{"compound": "gallium antimonide", "system": "(110)-oriented surface, 6.6 Å thick", "experiment": "bulk GaSb (zincblende, F-43m): band gap 0.7 eV (300 K)", "method": "revPBE", "calculated band gap [eV]": 0.20}
{"compound": "C₂Si₂Ti₃V", "space_group": "P3m1, No. 156", "system": "neutral missing carbon atom (next to 3 Ti and 3 V), 32-atom cell, chemical potentials of the pure elements", "method": "PBEsol", "remark": "doubtful", "formation energy [eV]": 2.56}
{"compound": "MoRe₃S₄Sb₂", "space_group": "Pm, No. 6", "method": "PBE", "mean interatomic distance between molybdenum and its 3 nearest neighbouring atoms [angstrom]": 2.371, "mean interatomic distance between rhenium and its 3 nearest neighbouring atoms [angstrom]": 2.360}
{"compound": "MnFeTe2", "space_group": "P-3m1", "method": "LDA", "remark": "doubtful", "density of states N(E) averaged over approximately EF ± 0.2 eV [states/eV per atom]": 0.647, "spin polarization near EF [%]": -2.18}